Simulation summary

| crystal | symmetry | system | theory | remark | result | experiment |
|---|---|---|---|---|---|---|
| BaAu5 | P6/mmm, hexagonal | - | r2SCAN | doubtful | c-axis lattice parameter 4.481 Å | a = 5.69, c = 4.54 Å (CaZn5 type) |
| ordered InTe0.5Se0.25S0.25 | - | 2D slab, uniaxial Δa/a_0 = +1.5% at fixed transverse dimensions, with a the shortest lattice vector | r2SCAN+rVV10 | doubtful | ionisation energy 5.6 eV | - |
| Cu6MgO4 | P63mc, hexagonal | - | MACE-MPA-0 (machine-learned potential) | - | lowest optical phonon frequency at Γ (imaginary shown as negative) -107.9 cm-1 | - |
| Cd2SeTe | P-4m2 | - | Stillinger-Weber (force field) | without LO-TO splitting | highest-frequency Γ mode without LO–TO splitting 242 cm-1 | - |
| BaAg5 | P6/mmm, hexagonal | biaxially strained by +1.6% in the (0001) plane | PET-OMat-S (machine-learned potential) | - | average volume per atom 24 Å^3/atom | unstrained BaAg5 (P6/mmm): volume = 21.94 Å³/atom (diffraction) |
| Na4SeSO8 | F222, orthorhombic | - | r2SCAN | - | average volume per atom 13 Å^3/atom | - |
| 21R-SiC | - | +2.25% shear deformation between [0001] and [1-100] | GFN1-xTB (tight binding) | doubtful | CBM effective mass 0.59 mₑ | unstrained SiC (α, P63mc): electron mass = 0.6 m_e (averaged effective mass) |
| BaFe2HfO6 | P4/mmm | - | PBEsol | - | D(E) averaged from about 0.2 eV below to about 0.2 eV above E_F 0.527 states/eV per atom; spin polarization around the Fermi energy -54.70 %; highest spin moment of any atom 1.877 μB | - |
| NdOBr | P4/nmm, tetragonal | - | PBEsol | not the ground state | average volume per atom 20 Å^3/atom | volume = 20.49 Å³/atom (diffraction) |
| InAl2P2Sb | P3m1, trigonal | - | GW (G₀W₀@PBE) | - | theoretical lowest direct band-gap energy E_dir 1.245 eV | - |
| YNdO3 | P3m1, trigonal | using the LaNdO3 cell parameters | PBE | - | highest spin moment of any atom 2.841 μB | - |
| TiTeO4 | Cmmm, orthorhombic | - | SevenNet-l3i5 (machine-learned potential) | without LO-TO splitting | highest-frequency Γ mode without LO–TO splitting 626 cm-1 | - |
| tetragonal GeS2 | I-42d | - | PBE+D3(BJ) | - | hole conductivity effective mass (directional harmonic mean) 0.571 mₑ | - |
| VCl2 | C2/m, monoclinic | +4.5% shear deformation between [010] and [001] | PBE+D2 | - | theoretical band-gap energy 1.3 eV | - |
| ZnC6 | P6/mmm, hexagonal | - | PBEsol | - | formation enthalpy 0.2 eV/atom | - |
| ordered In0.2Ga0.8P | R3m, rhombohedral | - | CHGNet 0.3.0 (machine-learned potential) | - | average volume per atom 22 Å^3/atom | - |
| ordered Si2.5Ge0.5C2 | Imm2, orthorhombic | uniaxially strained by -3% along [010] | r2SCAN | - | D(E) averaged from about 0.2 eV below to about 0.2 eV above E_F 0.069 states/eV per atom; uniaxial tensile stress (negative in compression) -11.02 GPa | - |
| CrPAs | C2/m, monoclinic | +4.5% shear deformation between [010] and [001] | LDA | - | D(E) averaged from about 0.2 eV below to about 0.2 eV above E_F 0.265 states/eV per atom | - |
| low quartz (SiO2) | - | biaxially strained by +3.6% in the (0001) plane | non-SCC DFTB (tight binding) | - | average volume per atom 13 Å^3/atom | unstrained SiO2 (P3221): volume = 13.03 Å³/atom (diffraction) |
| GeWO5 | Pmc21 | - | PET-OMat-S (machine-learned potential) | - | average volume per atom 13 Å^3/atom | - |
| CoCu4 | P-1, triclinic | - | PBEsol | - | average volume per atom 11 Å^3/atom | - |
| MgGeSn2O6 | R3, rhombohedral | - | PBE | - | lattice constant a 5.437 Å; c-axis lattice parameter 14.80 Å; D_calc 5.657 g/cc; avg. NN distance r_NN 2.089 Å | - |
| AgAu2Bi | F-43m, cubic | - | PBEsol | - | average volume per atom 20 Å^3/atom | - |
| ordered Ta0.6Nb0.4C | C2/m, monoclinic | - | PET-OMat-S (machine-learned potential) | - | isotropic shear modulus μ (Hill approximation) 174.6 GPa; VRH Young's modulus 439.1 GPa; VRH Poisson's ratio 0.258; polycrystalline longitudinal sound velocity 6.797 km s⁻¹; transverse acoustic velocity v_T in polycrystalline form 3.884 km s⁻¹; Θ_D (elastic) 572.3 K | - |
| ordered MoS0.75Se0.5Te0.75 | Pm, monoclinic | biaxially strained by +1% in the (001) plane | PBE+D3(BJ) | - | maximum first-shell S–neighbour separation r_max 2.431 Å; strain perpendicular to the (001) plane -0.478 % | - |
| ZrSnSe4 | I-4, tetragonal | - | PBEsol | doubtful | hole conductivity effective mass (directional harmonic mean) 0.644 mₑ | - |
| hcp Re | P63/mmc | at 5 GPa | TPSS | - | D(E) averaged from about 0.2 eV below to about 0.2 eV above E_F 0.829 states/eV per atom; average v_F 5.560 10⁵ m/s | - |
| Sc6InN7 | C2/m | - | SevenNet-0 (machine-learned potential) | - | average volume per atom 12 Å^3/atom | - |
| Si2CGe | P-4m2, tetragonal | - | PBE+D3(BJ) | - | average volume per atom 15 Å^3/atom | - |
| In5PAs4 | I-4 | - | PBEsol | doubtful | elastic stiffness constant C44 32.33 GPa; VRH Poisson's ratio 0.315; hardness (Vickers, empirical estimate) 3.690 GPa; polycrystalline longitudinal sound velocity 4.075 km s⁻¹; transverse acoustic velocity v_T in polycrystalline form 2.119 km s⁻¹; Θ_D (elastic) 233.6 K | - |
| SrCaTiSnO6 | I-4, tetragonal | biaxially strained by -1.5% in the (100) plane | LDA | doubtful | hole conductivity effective mass (directional harmonic mean) 2.063 mₑ | - |
| SnSi2O6 | C222 | at 12 GPa | r2SCAN | - | theoretical lowest direct band-gap energy E_dir 3.492 eV | - |